Computed values

crystal  symmetry  method  result  measured
Hg3MgS2Se2  No. 35  r²SCAN  density 6.555 g/cm³; mean distance to the nearest neighbour 2.536 Å; lattice constant a 8.457 Å; lattice constant b 8.485 Å; lattice constant c 5.989 Å; mean distance from the Mg site to its 4 nearest neighbours 2.520 Å  -
Cs2AsOF5  No. 107  r²SCAN  density 4.075 g/cm³; mean distance to the nearest neighbour 2.079 Å; lattice constant a 6.246 Å; lattice constant c 9.436 Å; mean distance from the As site to its first shell of neighbours 1.657 Å  -
BaSrAg  I4mm  r²SCAN  density 4.540 g/cm³; mean distance to the nearest neighbour 3.423 Å; lattice constant a 4.043 Å; lattice constant c 14.89 Å; mean distance from the Ag site to its 8 nearest neighbours 3.448 Å  -
YRhS  No. 216  r²SCAN  density 6.395 g/cm³; mean distance to the nearest neighbour 2.663 Å; lattice constant a 6.149 Å; mean distance from the S site to its 4 nearest neighbours 2.663 Å  -
D019 WIr3  -  r²SCAN  density 21.86 g/cm³; mean distance to the nearest neighbour 2.713 Å; lattice constant a 5.507 Å; lattice constant c 4.399 Å; mean distance from the W site to its 12 nearest neighbours 2.734 Å  a = 5.499, c = 4.394 Å (powder, time-of-flight neutron diffraction)
Cd3PbS4  No. 221  r²SCAN  density 6.385 g/cm³; mean distance to the nearest neighbour 2.796 Å; lattice constant a 5.593 Å; mean distance from Pb to its 6 nearest neighbours 2.796 Å; mean distance from Cd to its 6 nearest neighbours 2.796 Å  -
K2PbBiSb  No. 46  r²SCAN  density 4.761 g/cm³; mean distance to the nearest neighbour 3.225 Å; lattice constant a 7.724 Å; lattice constant b 14.62 Å; lattice constant c 7.610 Å; mean distance from Sb to its 2 nearest neighbours 2.945 Å  -
Mg3CdSe4  No. 166  PBEsol  density 5.000 g/cm³; mean distance to the nearest neighbour 2.741 Å; lattice constant a 3.890 Å; lattice constant c 38.10 Å; mean distance from the Cd site to its 6 nearest neighbours 2.800 Å  -
K2H2TeS  No. 8  PBEsol  density 2.763 g/cm³; mean distance to the nearest neighbour 2.002 Å; mean distance from Te to its nearest neighbour 2.489 Å; mean distance from S to its nearest neighbour 2.489 Å  -
BaScO2F  No. 123  r²SCAN  density 5.370 g/cm³; mean distance to the nearest neighbour 2.253 Å; lattice constant a 4.164 Å; lattice constant c 4.160 Å; mean distance from the O site to its 2 nearest neighbours 2.082 Å  -
Pt2AgCu  No. 99  r²SCAN  density 15.79 g/cm³; mean distance to the nearest neighbour 2.674 Å; lattice constant a 2.772 Å; lattice constant c 7.690 Å; mean distance from the Ag site to its 12 nearest neighbours 2.780 Å  -
Hf3Zn2Ga  No. 164  r²SCAN  density 11.44 g/cm³; mean distance to the nearest neighbour 2.809 Å; lattice constant a 4.655 Å; lattice constant c 5.693 Å; mean distance from the Hf site to its first shell of neighbours 2.994 Å  -
Y3Ag2AuCu3In3  No. 44  r²SCAN  density 8.575 g/cm³; mean distance to the nearest neighbour 2.898 Å; lattice constant a 4.801 Å; lattice constant b 14.43 Å; lattice constant c 6.789 Å; mean distance from Ag to its 8 nearest neighbours 2.947 Å  -
ZrTi5Te4  Cmmm  r²SCAN+D3(BJ)  density 6.287 g/cm³; mean distance to the nearest neighbour 2.810 Å; lattice constant a 4.989 Å; lattice constant b 17.85 Å; lattice constant c 4.988 Å; mean distance from Zr to its 10 nearest neighbours 2.970 Å  -
Zr2CSb  No. 194  r²SCAN  density 7.277 g/cm³; mean distance to the nearest neighbour 2.510 Å; lattice constant a 3.461 Å; lattice constant c 13.91 Å; mean distance from the Zr site to its 3 nearest neighbours 2.341 Å  -
LiCuS  No. 194  r²SCAN  density 3.841 g/cm³; mean distance to the nearest neighbour 2.421 Å; lattice constant a 3.852 Å; lattice constant c 6.901 Å; mean distance from the Li site to its 12 nearest neighbours 2.815 Å  -
CaCl2-type RuO2  Pnnm  r²SCAN  density 7.088 g/cm³; mean distance to the nearest neighbour 1.934 Å; lattice constant a 4.479 Å; lattice constant b 4.481 Å; lattice constant c 3.107 Å; mean distance from the O site to its first shell of neighbours 1.934 Å  RuO2 (P42/mnm): density 7 g/cm³
Ba2Pd  I4/mmm  r²SCAN  density 5.238 g/cm³; mean distance to the nearest neighbour 3.346 Å; lattice constant a 3.951 Å; lattice constant c 15.48 Å; mean distance from the Ba site to its 9 nearest neighbours 3.652 Å  -
IrAg3  Cmmm  r²SCAN  density 13.18 g/cm³; mean distance to the nearest neighbour 2.727 Å; lattice constant a 5.757 Å; lattice constant b 8.282 Å; lattice constant c 2.727 Å; mean distance from the Ag site to its 12 nearest neighbours 2.845 Å  -
Li2CuBi  No. 216  r²SCAN  density 7.005 g/cm³; mean distance to the nearest neighbour 2.804 Å; lattice constant a 6.476 Å; mean distance from the Bi site to its 8 nearest neighbours 2.804 Å  -
ZrMo2N3  No. 123  r²SCAN  density 8.358 g/cm³; mean distance to the nearest neighbour 2.161 Å; lattice constant a 3.123 Å; lattice constant c 13.25 Å; mean distance from the Mo site to its 6 nearest neighbours 2.204 Å  -
Zr2PdCu2  I4/mmm  PBEsol  density 8.613 g/cm³; mean distance to the nearest neighbour 2.682 Å; lattice constant a 3.102 Å; lattice constant c 16.67 Å; mean distance from the Zr site to its 14 nearest neighbours 2.979 Å  -
AgZnSbO4  No. 82  HSE06  density 4.973 g/cm³; mean distance to the nearest neighbour 1.962 Å; lattice constant a 5.339 Å; lattice constant c 8.410 Å; mean distance from the Sb site to its 4 nearest neighbours 1.873 Å  -
Sr2AuCu  No. 225  r²SCAN  density 6.691 g/cm³; mean distance to the nearest neighbour 3.275 Å; lattice constant a 7.563 Å; mean distance from the Sr site to its 8 nearest neighbours 3.275 Å  -
MgBeSe2  Pmc21  r²SCAN  density 3.700 g/cm³; mean distance to the nearest neighbour 2.328 Å; mean distance from Mg to its 4 nearest neighbours 2.551 Å; mean distance from Be to its 4 nearest neighbours 2.276 Å  -
Sr2CdO3  No. 71  r²SCAN  density 5.701 g/cm³; mean distance to the nearest neighbour 2.256 Å; lattice constant a 3.454 Å; lattice constant b 4.196 Å; lattice constant c 13.49 Å; mean distance from the Sr site to its first shell of neighbours 2.428 Å  -
ZrMo2N  No. 129  r²SCAN  density 8.812 g/cm³; mean distance to the nearest neighbour 2.339 Å; lattice constant a 3.189 Å; lattice constant c 11.01 Å; mean distance from the Mo site to its first shell of neighbours 2.678 Å  -
NaGaSe2  No. 122  r²SCAN  density 3.940 g/cm³; mean distance to the nearest neighbour 2.531 Å; lattice constant a 6.635 Å; lattice constant c 9.600 Å; mean distance from Ga to its 4 nearest neighbours 2.409 Å  -
In2BiSb  P4mm  PBEsol  density 8.189 g/cm³; mean distance to the nearest neighbour 3.045 Å; mean distance from Bi to its 4 nearest neighbours 3.087 Å; mean distance from Sb to its 4 nearest neighbours 3.030 Å  -
Cs3RbPd2Te2Se2  No. 1  r²SCAN  density 5.243 g/cm³; mean distance to the nearest neighbour 2.997 Å; lattice constant a 7.056 Å; lattice constant b 7.121 Å; lattice constant c 7.931 Å; mean distance from Te to its 2 nearest neighbours 2.658 Å  -
ZnPI  No. 63  r²SCAN+D3(BJ)  density 4.616 g/cm³; mean distance to the nearest neighbour 2.420 Å; lattice constant a 4.045 Å; lattice constant b 20.95 Å; lattice constant c 3.791 Å; mean distance from the P site to its 4 nearest neighbours 2.330 Å  -
GaO  No. 216  r²SCAN  density 5.220 g/cm³; mean distance to the nearest neighbour 2.069 Å; lattice constant a 4.778 Å; shortest distance from Ga to another atom 2.069 Å  -